MACE-MPA-0+D3(BJ) (machine-learned potential) predicts that monoclinic Ga₂S₃Te₂ in C2/m has an average volume per atom of 26 Å³ per atom.

SG4 gives BaRu2Sb2 in I4/mmm an average volume per atom of 23 Å³ per atom.

PET-OMat-S (machine-learned potential) gives tetragonal HfInV₂ in P4/mmm (remark: not the ground state) an average volume per atom of 17 Å³ per atom.

SG4 gives orthorhombic Co₅Ta₃ in Cmmm (at 4 GPa) an average volume per atom of 13 Å³ per atom.

In the lab, C7H9N (Fdd2) at ambient pressure shows a volume of 9.48 Å³/atom (120 K, diffraction). HSE06+D3 gives orthorhombic C₇H₉N in Fdd2 (at 0.5 GPa) an average volume per atom of 9 Å³ per atom.

r2SCAN+D3(BJ) gives rhombohedral Ag₂MgTi₄Zn in R3̄m an average volume per atom of 17 Å³ per atom.

MACE-MPA-0+D3(BJ) (machine-learned potential) gives monoclinic BaHgI₂O₂Pb in Cm an average volume per atom of 28 Å³ per atom.

MACE-MPA-0 (machine-learned potential) predicts that cubic AsO₆PbSbSr in F4̄3m has an average volume per atom of 14 Å³ per atom.